Calculated properties

Within DFT (LDA), Ge₂Y₂S₅ in P-3m1 (on the lattice of Ge2Bi2S5) is found to have a lowest optical-branch frequency at the BZ center (negative for an imaginary mode) of -65.21 1/cm.
Within PET-MAD-S 1.6 (machine-learned potential), SrAg₂PbS₄ in I-42m (+0.75% uniaxial strain along [100]) is found to have an E_strain of 0.334 meV atom⁻¹ and an axial stress under uniaxial loading (tensile positive) of 0.618 GPa.
Experiment gives unstrained WSe2 (P63/mmc) a volume of 20.26 Å³/atom (diffraction). Within vdW-DF2, 3R-tungsten(IV) selenide (-0.5% biaxial strain in the (0001) plane) is found to have a volume per atom of 23 Å³/atom.
ordered Mg₀.₈Zn₀.₂O in R-3m was studied in PET-MAD-S 1.6 (machine-learned potential), where its Voigt–Reuss–Hill shear modulus equals 114.8 GPa, its E_Hill equals 279.1 GPa, its C11 equals 335.5 GPa, its C12 equals 83.91 GPa, its C13 equals 71.16 GPa and its C33 equals 345.9 GPa.
CuPtSn₈ in C222 was studied in optPBE-vdW, where its theoretical E_gap equals 0.0 eV.
Sr₂Fe₂OSe₂F₂ in I4/mmm (at 12 GPa) was studied in MACE-MPA-0 (machine-learned potential), where its volume per atom equals 16 Å³/atom.
TaNb2C3 in P-6m2 was studied in SevenNet-l3i5 (machine-learned potential), where its lowest optical-branch frequency at the BZ center (negative for an imaginary mode) equals 60.10 1/cm.
KHBr₂ in C2/c was studied in DFT-PBEsol, where its θD from elastic constants equals 117.2 K.
ScTiB₄ in Immm was studied in DFT-PBEsol, where its electrical resistivity at 300 K equals 7 μΩ·cm.
Within DFT-r2SCAN, MoP (molybdenum monophosphide) in P-6m2 is found to have a density of electronic states g(E) within roughly 0.2 eV on either side of the Fermi level of 0.376 states/eV per atom, an average vF of 6.365 10⁵ m/s, a direction-averaged ωp of 5.485 eV, an intraband plasma frequency ωp (E ∥ ab) of 5.178 eV, a c-axis Drude plasma frequency of 6.054 eV and a direction-averaged resistivity scaling figure of merit (ρ0λ) of 11.49 10⁻¹⁶ Ω m².
TaPd₅ in Cmmm was studied in DFT-HSE06, where its lowest optical-branch frequency at the BZ center (negative for an imaginary mode) equals 90.15 1/cm.
Hf₃CP₂ in Immm was studied in MACE-MPA-0 (machine-learned potential), where its Voigt–Reuss–Hill shear modulus equals 82.31 GPa, its E_Hill equals 206.0 GPa, its Voigt-Reuss-Hill Poisson ratio ν_VRH equals 0.251, its aggregate compressional wave velocity VP equals 4.832 km s⁻¹, its transverse wave speed cT in a polycrystalline solid equals 2.786 km s⁻¹ and its θD from elastic constants equals 366.2 K.